Simulation summary

MoTe2 [P-6m2], nanosheet, 2 monolayers
functional: OFR2
electron affinity: 3.82 eV
experimental value: MoTe2 (P63/mmc): electron affinity 4.14 eV (film, 5.6 nm, UPS valence edge combined with the Tauc gap)

InSe3 [P1], sheet, 1 layer
functional: optB88-vdW
remark: doubtful
electron affinity: 4.20 eV

In3GaPAs3 [P3m1], (11-20) surface plane, 8.4 Å thick
functional: r2SCAN+D4
electron affinity: 3.79 eV

In2S2Se [C2/c], (001) surface plane, 11.9 Å thick
functional: hybrid DFT (HSE06)
electron affinity: 5.02 eV

Al2O3 [C2/c], (010) surface, 8.6 Å film
functional: r2SCAN+D3(BJ)-ATM
electron affinity: 3.12 eV
experimental value: Al2O3 (phase not stated): electron affinity 1.35 eV

CsHSe [P21/m], (010) surface plane, 11.1 Å thick
functional: r2SCAN+SOC
electron affinity: 1.28 eV

K2NaScF6, (100)-oriented film, ~12 Å thick, outermost F replaced by Br
functional: DFT (r2SCAN)
electron affinity: 3.25 eV

CsPdBr3 [C2/c], (110) surface, 12.7 Å film
functional: hybrid DFT (HSE06)
electron affinity: 3.70 eV

LaBiO4, (001)-oriented film, ≈10-Å-thick layer with the outermost O substituted by S, indices in the ordered crystal's lattice basis
functional: HISS
electron affinity: 5.32 eV

SrZn2F6 [P-31m], (11-20) surface, 8.0 Å film
functional: DFT (PBEsol)
electron affinity: 3.43 eV

Mg3MoN4 [C2/m], (110) surface plane, 11.2 Å thick
functional: HISS
electron affinity: 2.25 eV

Sc2Sb2Se3Te3 [Cm], sheet, 1 layer
functional: rVV10
remark: doubtful
electron affinity: 4.31 eV

Na2AgAuTe2 [P-6m2], (11-20) surface plane, 4.7 Å thick
functional: hybrid DFT (HSE06)
electron affinity: 2.79 eV

SrGeV2O8 [C2/m], (100) surface plane, 8.4 Å thick
functional: SCAN+rVV10
electron affinity: 5.32 eV

ordered Li2S0.5Se0.5 [P4/mmm], (101) surface plane, 13.4 Å thick
functional: DFT (LDA)
electron affinity: 1.65 eV

Ca2WO5 [C2], (001) surface plane, 21.5 Å thick
functional: DFT (PBEsol)
electron affinity: 2.03 eV

GeTe2, (001)-oriented film, ~12 Å thick, outermost Te replaced by Se
functional: DFT (LDA)
electron affinity: 5.10 eV

CoRhF6 [R-3], (11-20) surface, 9.9 Å film
functional: hybrid DFT (HSE06)
electron affinity: 7.55 eV

Ba2HgAsSb [P21/m], (100) surface plane, 15.3 Å thick
functional: HSE12s
electron affinity: 2.44 eV

LiFeO3 [Pnna], (100) surface plane, 7.1 Å thick
functional: hybrid DFT (HSE06)
remark: not the ground state
electron affinity: 6.75 eV

La2AgP2O [C2/m], (110) surface plane, 12.1 Å thick
functional: DFT (LDA)
electron affinity: 2.77 eV

RhTeBr [C2/m], nanosheet, 2 monolayers
functional: HISS+SOC
electron affinity: 4.18 eV

ZnO [Pnma], (001) surface plane, 13.0 Å thick
functional: HLE16
electron affinity: 4.02 eV
experimental value: ZnO (phase not stated): electron affinity 4.1 eV (from conduction band level relative to vacuum)

InGaZnO4 [R3m], (11-20) surface plane, 8.3 Å thick
functional: DFT (r2SCAN)
electron affinity: 4.39 eV

Rb2PdH4 [I4/mmm], (100) surface plane, 15.0 Å thick
functional: DFT (PBEsol)
electron affinity: 2.24 eV

AgTlO2 [R-3m], (11-20) surface plane, 12.0 Å thick
functional: hybrid DFT (HSE06)
electron affinity: 5.06 eV

Hg3ZrSe2Br6 [P21/c], (001) surface plane, 20.3 Å thick
functional: DFT (PBEsol)
electron affinity: 4.57 eV

HgZn4SeTe4 [Cm], (010) surface plane, 4.3 Å thick
functional: r2SCAN+rVV10
electron affinity: 3.25 eV

BaAgBi [P-6m2], (11-20) surface plane, 4.9 Å thick
functional: r2SCAN+SOC
electron affinity: 2.75 eV

BaV2O6 [P21/c], (010) surface plane, 7.9 Å thick
functional: DFT (PBEsol)
electron affinity: 3.95 eV

GaTaO4 [Pbcn], (010) surface, 5.8 Å film
functional: DFT (PBEsol)
electron affinity: 3.87 eV

LiMgInO3 [Imm2], (010) surface plane, 6.4 Å thick
functional: MGGAC
electron affinity: 2.61 eV